Ba5Hf4Te13 [I4/mmm, #139]
functional: r2SCAN
average volume per atom: 37 Å^3/atom

V7Zn [I4/mmm, #139]
functional: r2SCAN+SOC
average volume per atom: 13 Å^3/atom

GaRh [P213, #198]
functional: optPBE-vdW
average volume per atom: 15 Å^3/atom
experiment: GaRh (Pm-3m): volume 13.55 Å³/atom (diffraction)

PdS6Ti2 [P-1, #2]
functional: rev-vdW-DF2
average volume per atom: 19 Å^3/atom

FeGaHf4 [P4/mcc, #124]
functional: HSE06
average volume per atom: 19 Å^3/atom

HgSe7TeZn7 [P3m1, #156], uniaxial strain ε = -2% along [0001]
functional: PBEsol
average volume per atom: 24 Å^3/atom

Ca2IrO6Zn [C2/m, #12]
functional: PBEsol
average volume per atom: 12 Å^3/atom

CoAgInBi [Pmn21], -0.75% uniaxial strain along [100]
functional: r2SCAN
average volume per atom: 20 Å^3/atom